[GLLB-SC] orthorhombic Pb3HfF10 (Pmmm): theoretical band gap = 6.00 eV
[LDA] orthorhombic Cs2PbCdBr6 (Pmm2), -1.2% [010] uniaxial strain: theoretical band gap = 0.72 eV
[PBE] rhombohedral Ga3AlO6 (R3), (0001)-plane biaxial strain: +1%: volume = 9.9 Å³ per atom
[PBEsol] Au2AlGaSe2Te2, 2D slab (remark: doubtful): ionization potential = 5.58 eV
[PBE+D3(BJ)] orthorhombic Mo3ReS8 (Pmm2), +1.5% [100] uniaxial strain: density of states within about 0.4 eV of the Fermi level = 0.255 states/eV per atom, energy relative to the unstrained cell = 1.925 meV/atom, uniaxial stress, positive in tension = 2.422 GPa
[revPBE] cubic VNi2Pb (Fm-3m): net moment = 0.45 μB per atom
[PET-OMAD-S (machine-learned potential)] Sr2NbTiO6 (P4/mmm), +3% biaxial strain in the (001) plane: energy relative to the unstrained cell = 25.18 meV/atom, mean in-plane stress, positive in tension = 10.18 GPa
[r²SCAN] monoclinic HfZrSiGe (Pm): density of states within about 0.2 eV of the Fermi level = 0.256 states/eV per atom
[rVV10] orthorhombic SnGeTe2 (Pmn2_1): lattice constant a = 4.397 Å, lattice constant b = 12.27 Å, lattice constant c = 4.755 Å, density = 5.781 g/cm³, mean distance to the nearest neighbour = 2.912 Å
[LDA] hexagonal MoWS4 (P-6m2), (0001)-plane biaxial strain: -1%: theoretical smallest direct gap = 1.665 eV [observed: unstrained Mo0.5W0.5S2 (alloy, 2H, P63/mmc): smallest direct gap 1.94 eV (80 K, reflectance spectroscopy)]
[revPBE] monoclinic TaNb3O8 (C2/m), +2% [100] uniaxial strain, lateral dimensions fixed: theoretical band gap = 0.00 eV
[HSE06@PBE] tetragonal zinc aluminum sulfide (I-4): theoretical band gap = 4.29 eV [observed: ZnAl2S4 (Fd-3m): band gap 3.5 eV (single crystal, 300 K, optical absorption edge)]
[LDA] tetragonal Ti3Hf2C2N3 (I4/mmm), (001)-plane biaxial strain: +0.8%: volume = 10.5 Å³ per atom
[LDA] tetragonal SnGeO4 (P-42_1m): mean electron mass = 0.20 electron masses
[PBEsol] ZnCdCl4, 2D slab: ionization potential = 7.77 eV
[PBE+D3(BJ)] TiMoSSe3 (P3m1) (remark: doubtful): density of states within about 0.2 eV of the Fermi level = 0.261 states/eV per atom